Computed values

PBE gives NaAlSi in P4/nmm (+1% biaxial strain in the (110) plane) an out-of-plane strain normal to (110) of -0.720 %.

HSE06 gives ScAlO3 in R32 (+2.4% uniaxial strain along [0001]) a calculated direct band gap of 6.485 eV.

PBE0 gives Sc2PbS4 in Pnma (+2.4% biaxial strain in the (001) plane, other dimensions held) a calculated E_gap of 3.22 eV.

SevenNet-l3i5+D3(BJ) (machine-learned potential) predicts that In2GaAlS6 in R3 (remark: without LO-TO splitting) has a highest optical phonon frequency at Γ of 354 1/cm.

MACE-MPA-0 (machine-learned potential) predicts that ScIn4GaN6 in C2/m, No. 12 (-2.4% biaxial strain in the (001) plane, other dimensions held) has an energy relative to the unstrained structure of 19.10 meV per atom and a mean in-plane stress (negative in compression) of -11.15 GPa.

PBEsol gives RbAgO in I4/mmm, No. 139 (started as I-4) a relative energy vs. the I4/mmm polymorph of 0.00 meV per atom.

PBEsol predicts that a sheet of NbSe2 (+1.2% biaxial strain in its plane) has an electron work function of 5.61 eV.

GW (G0W0 from PBE) predicts that 2H-SnS2 in P-3m1, No. 164 (-2.4% biaxial strain in the (0001) plane) has a calculated direct band gap of 2.783 eV. In experiments on unstrained SnS2 (CdI2 type, P-3m1), the smallest direct gap is 2.88 eV (single crystal, forbidden direct transitions, optical absorption).

PET-OMAD-S (machine-learned potential) gives ordered HgSe0.5Te0.5 in P3m1, No. 156 (-1.2% uniaxial strain along [11-20]) an energy relative to the unstrained structure of 0.445 meV per atom and a uniaxial normal stress (compression negative) of -0.402 GPa.

PBE gives Mn3Pt in P63/mmc (+3% uniaxial strain along [1-100]) (remark: doubtful: it includes the strain energy of another functional's geometry) an energy relative to the unstrained structure of -4.021 meV per atom.

HSE06@PBE gives Ga3AlAs4 in I-42m (+3% uniaxial strain along [100]) a calculated direct band gap of 1.301 eV. When Ga0.75Al0.25As (alloy, F-43m) is measured, the band gap is 1.81 eV (film, 300 K, direct, reflectivity).

r2SCAN gives wurtzite Si0.5Ge0.5 in P63mc, No. 186 a mean atomic volume of 21.3 Å³/atom.

PBE gives a 2D form of Hf2N2FBr (remark: doubtful) an electron affinity χ of 3.97 eV.

PBEsol predicts that rock-salt InN in Fm-3m (on the lattice of ScN) has a calculated E_gap of 0.89 eV. As measured, unstrained InN (wurtzite, P63mc) has a band gap of 0.7 eV (298 K, approximate).

r2SCAN gives ordered NbSi1.5Ge0.5C2 in R3m, No. 160 (remark: doubtful: it includes the strain energy of another functional's geometry) a formation energy per atom of 0.00 eV/atom.

PBEsol+D3(BJ)-ATM gives ZrGeO4 in I-4m2 an elastic stiffness constant C33 of 260.7 GPa, an elastic stiffness constant C44 of 37.80 GPa, a Poisson's ratio (Hill) of 0.366, a polycrystalline P-wave velocity of 7.093 km s⁻¹, a S-wave velocity of the polycrystalline material of 3.265 km s⁻¹ and a θD from elastic constants of 474.3 K.

PBE predicts that PdO in P63mc, No. 186 has an electronic DOS in a window of about ±0.2 eV centered on the Fermi energy of 0.642 states/eV per atom and a mean magnitude of the group velocity on the Fermi surface of 2.817 10⁵ m/s.

r2SCAN gives Mg3Cd2Zn3S8 in Cmm2 (on the lattice of Mg3Cd2Zn3Se8) a hole effective mass (harmonic mean over directions) of 0.540 m0.

PBEsol predicts that Fe5Pt2 in C2/m, No. 12 has an electronic DOS in a window of about ±0.2 eV centered on the Fermi energy of 0.997 states/eV per atom, a spin polarization P close to the Fermi level of -52.09 % and a maximum spin magnetic moment on a single atom of 2.695 Bohr magnetons.

PBEsol gives PbZnO2 in P4/nmm, No. 129 (+3% biaxial strain in the (001) plane, other dimensions held) (remark: doubtful: the gap is so narrow that the bands may be inverted) a hole effective mass (harmonic mean over directions) of 0.777 m0.

PET-OMAD-S (machine-learned potential) gives AgAl3 in Cmmm, No. 65 (+0.8% uniaxial strain along [010]) a mean atomic volume of 16.3 Å³/atom.

MACE-MPA-0+D3(BJ) (machine-learned potential) gives ZnO in P63/mmc, No. 194 a mean atomic volume of 13.8 Å³/atom. Experimentally, ZnO (P63mc) has a volume of 11.80 Å³/atom (diffraction).

vdW-DF-C09 predicts that PbGeBr6 in P312 has a mean atomic volume of 32.8 Å³/atom.

CHGNet 0.3.0 (machine-learned potential) gives ordered Ge1.5Si1.5N4 in Cc, No. 9 (+2% biaxial strain in the (001) plane) an energy relative to the unstrained structure of 8.203 meV per atom and a mean in-plane stress (negative in compression) of 5.490 GPa.

r2SCAN gives La2SSe2 in P-6m2, No. 187 (-1.5% biaxial strain in the (10-10) plane) an energy relative to the unstrained structure of 3.468 meV per atom and a mean in-plane stress (negative in compression) of -1.082 GPa.

GFN1-xTB (tight binding) predicts that 2H graphite (C) (+0.5% biaxial strain in the (0001) plane) has a mean atomic volume of 8.6 Å³/atom. In the lab, unstrained C (P63/mmc) shows a volume of 8.82 Å³/atom (diffraction).

PBEsol predicts that W2MoO9 in P4/mmm, No. 123 (remark: doubtful: it includes the strain energy of another functional's geometry) has a formation energy per atom of -2.06 eV/atom.

PBE predicts that KNaSe in F-43m, No. 216 has a calculated E_gap of 2.07 eV.

LDA gives ordered Ba0.5Sr0.5ZrO3 in Amm2, No. 38 (remark: doubtful) a hole effective mass (harmonic mean over directions) of 1.248 m0.

PBE gives BiSbO4 in I41/a, No. 88 a mean atomic volume of 14.1 Å³/atom. Experiment gives BiSbO4 (C2/c) a volume of 12.86 Å³/atom (293 K, diffraction).

PBEsol predicts that Sc3BiO6 in R3, No. 146 (+0.5% uniaxial strain along [0001]) has a conduction-band effective mass of 1.31 m0.

r2SCAN+D3(BJ) gives covellite CuS in P63/mmc (+2.4% uniaxial strain along [0001]) a mean atomic volume of 16.7 Å³/atom. When unstrained CuS (P63/mmc) is measured, the volume is 16.96 Å³/atom (295 K, diffraction).